| Crystal | Space group | Case | Method | Mean atomic volume [Å³ per atom] | measured |
|---|---|---|---|---|---|
| BaSrTi2O6 | P4mm | - | SevenNet-0 (machine-learned potential) | 13.0 | - |
| trigonal SnPb2Si3Ge6 | P31m | -1.6% biaxial strain in the (0001) plane | MS2 | 25.0 | - |
| orthorhombic tantalum niobium nitride TaNbN2 | Imm2 | - | PET-OMAD-S (machine-learned potential) | 10.7 | - |
| rhombohedral LaInSeTe | R3m | - | GGA-PBE | 34.9 | - |
| rhombohedral Sr2Cl2BrI | R3m | - | GGA-PBE | 35.6 | - |
| tetragonal silicon dioxide | I41/amd | - | PBEsol+D3 | 8.6 | SiO2 (P3221): volume 12.58 Å³/atom (298 K, diffraction) |
| anatase TiO2 | I41/amd | - | PBEsol+U | 11.5 | volume 11.17 Å³/atom (diffraction) |
| orthorhombic CuBiTeSe | Pmc21 | +3% biaxial strain in the (100) plane | GGA-PBEsol | 27.9 | - |